First-principles data

crystal & symmetry & system & method & remark & result & observed \\
\hline
Nb3Pd2 & I4/mmm & - & PET-OMat-S (machine-learned potential) & - & formation energy -0.2 eV/atom & - \\
Ge$_{5}$C$_{3}$ & Cm & (001) biaxial strain, ε$_{∥}$ = +2%, ε$_{⊥}$ = 0 & PET-OMat-S (machine-learned potential) & without LO-TO splitting & highest zone-center phonon frequency 871 cm-1 & - \\
Mg$_{2}$ScAl$_{3}$O$_{8}$ & Cm & - & r²SCAN & - & theoretical band gap 3.9 eV & - \\
SiGe3C4 & Pm & - & GGA-PBEsol & doubtful: the cell and its end members may not have kept one structure & energy of mixing from SiC and GeC in the Ama2 structure 28.98 meV/atom & - \\
ordered ZnS$_{0.5}$Se$_{0.5}$ & Pmc2$_{1}$ & - & GGA-PBEsol & without LO-TO splitting & highest zone-center phonon frequency 312 cm-1 & - \\
Ni2In-type MnCoGe & - & - & DFT-LDA & - & net magnetic moment 1.0 μB/atom & saturation moment per atom = 0.92 μB (Ni2In type, approximate) \\
W$_{2}$RuN & P$\bar{6}$m2 & - & HSEsol & without LO-TO splitting & highest zone-center phonon frequency 549 cm-1 & - \\
Sr$_{2}$LaTaO$_{6}$ & C2/m & - & r²SCAN & - & theoretical band gap 4.1 eV & - \\
MoRh$_{2}$Al & P4/mmm & - & r²SCAN & - & density 9.857 g/cm³; mean distance to the nearest neighbour 2.604 Å; lattice constant a 2.820 Å; lattice constant c 6.964 Å; mean distance from the Mo site to its 12 nearest neighbours 2.767 Å & - \\
Rb2RuClBr5 & I4mm & on the lattice of Cs2RuClBr5 & r²SCAN & - & theoretical band gap 0.2 eV & - \\
ordered Ga$_{0.4}$Al$_{0.6}$P & Imm2 & fixed Ga$_{2}$Al$_{3}$As$_{5}$ cell & r2SCAN+rVV10 & - & theoretical band gap 2.0 eV & - \\
CuNbO3 & C2/m & -2% biaxial strain in the (001) plane & HSE & - & lattice constant a 9.369 Å; lattice constant b 8.378 Å; lattice constant c 6.927 Å; density 4.996 g/cm³; mean distance to the nearest neighbour 1.837 Å; shortest distance from Nb to its first shell of neighbours 1.778 Å & CuNbO3 (C2/m): a = 9.499, b = 8.439, c = 6.768 Å (powder X-ray diffraction, on the paper's own axes) \\
Fr2Mn2BrCl5 & Amm2 & +2.4% uniaxial strain along [100], other dimensions held & GGA-PBEsol & not the ground state & largest spin moment on one atom 4.434 μB; energy relative to the unstrained cell 2.334 meV/atom; uniaxial stress, positive in tension 1.049 GPa & - \\
Ag2HgSnS3Se & Cm & -2% uniaxial strain along [010] & r²SCAN & - & volume 25 Å³/atom & - \\
LaHf$_{2}$Hg$_{3}$In$_{6}$ & C2/m & - & r2SCAN+SOC & - & density of states within about 0.4 eV of the Fermi level 0.390 states/eV per atom & - \\
ordered Ge$_{0.5}$Si$_{0.5}$O$_{2}$ & Cmmm & +1.5% [001]/[100] shear strain & GGA-PBEsol & without LO-TO splitting & highest zone-center phonon frequency 872 cm-1 & - \\
ZrAuGaSn & P$\bar{1}$ & - & MS-PBEl & - & theoretical band gap 0.0 eV & - \\
YScCu$_{2}$O$_{4}$ & P$\bar{3}$m1 & - & r2SCAN+D3(BJ) & without LO-TO splitting & highest zone-center phonon frequency 746 cm-1 & - \\
Cd$_{4}$HgSSe$_{4}$ & R3m & (0001) biaxial strain, ε$_{∥}$ = +1.6%, ε$_{⊥}$ = 0 & PET-MAD-S 1.6 (machine-learned potential) & - & lowest optical phonon at the zone centre (negative if imaginary) 21.00 cm⁻¹ & - \\
Al$_{5}$P$_{3}$NSb & R3m & - & HSE & - & volume 20 Å³/atom & - \\
C2 Cr1 Mo1 V1 W1 & P4mm & - & PBEsol+DMFT & - & largest lasting moment of a d shell in the paramagnet 0.116 μB; largest instantaneous moment of a d shell 1.902 μB; mass enhancement of the quasiparticles 1.153 & - \\
CuZnScSe$_{3}$ & Cm & - & r²SCAN & without LO-TO splitting & highest zone-center phonon frequency 293 cm-1 & - \\
NaCu$_{3}$Se$_{2}$ & P$\bar{3}$m1 & - & r²SCAN & - & density 4.561 g/cm³; mean distance to the nearest neighbour 2.452 Å; lattice constant a 5.053 Å; mean distance from the Na site to its 6 nearest neighbours 3.183 Å & - \\
TlIn4I5 & Immm & - & HSE & - & formation energy -0.6 eV/atom & - \\
PdNiO$_{2}$ & R$\bar{3}$m & (0001) biaxial strain, ε$_{∥}$ = +1%, ε$_{⊥}$ = 0 & MACE-MPA-0 (machine-learned potential) & - & lowest optical phonon at the zone centre (negative if imaginary) 112.3 cm⁻¹ & - \\
BeZn$_{4}$Se$_{2}$Te$_{3}$ & Cm & - & r²SCAN & without LO-TO splitting & highest zone-center phonon frequency 470 cm-1 & - \\
SrRhCoAs$_{2}$ & I$\bar{4}$m2 & - & r2SCAN+rVV10 & - & volume 19 Å³/atom & - \\
Pb$_{3}$Si$_{5}$Ge$_{8}$ & R3m & - & GGA-PBEsol & - & theoretical band gap 0.0 eV & - \\
Li$_{2}$ZnSnS$_{2}$Se$_{2}$ & C2 & - & r²SCAN & doubtful & hole mass (harmonic mean over directions) 0.649 m_e & - \\
Mg$_{3}$Te$_{2}$S & Cc & - & GGA-PBEsol & doubtful & hole mass (harmonic mean over directions) 0.622 m_e & - \\
Zn$_{2}$SnSiN$_{4}$ & I$\bar{4}$ & - & GGA-PBEsol & - & elastic constant C13 143.8 GPa; elastic constant C33 248.6 GPa; elastic constant C44 124.9 GPa; Poisson's ratio (Hill average) 0.287; longitudinal speed of sound in a polycrystal 7.030 km/s; transverse speed of sound in a polycrystal 3.844 km/s & - \\
La3As2O & Immm & - & r²SCAN & - & theoretical band gap 0.0 eV & - \\